DFT results

DFT-r2SCAN gives orthorhombic CaSc2O4 (calcium scandate) (Pnma) a shear modulus of 92 GPa and a Young's modulus of 231 GPa.

r2SCAN+rVV10 gives rhombohedral KAcTe2 (R-3m) a shear modulus of 16 GPa and a Young's modulus of 41 GPa.

DFT-r2SCAN predicts that Hf2B2Bi (P-6m2) has a shear modulus of 70 GPa and a Young's modulus of 182 GPa.

DFT-r2SCAN gives Sc2TcAu (P4/mmm) a shear modulus of 44 GPa and a Young's modulus of 119 GPa.

In experiments on Mg3Sb2 (P-3m1), the shear modulus is 15.7 GPa (resonant ultrasound spectroscopy) and the Young's modulus is 41 GPa (approximate value). r2SCAN+rVV10 predicts that Mg3Sb2 (I-42d) has a shear modulus of 22 GPa and a Young's modulus of 57 GPa.

DFT-PBEsol gives cubic TiCrTc2 (Fm-3m) a shear modulus of 120 GPa and a Young's modulus of 313 GPa.

DFT-r2SCAN gives rhombohedral SrPbSn2 (R-3m) a shear modulus of 16 GPa and a Young's modulus of 43 GPa.

DFT-r2SCAN gives spinel CdRh2O4 a shear modulus of 44 GPa and a Young's modulus of 122 GPa.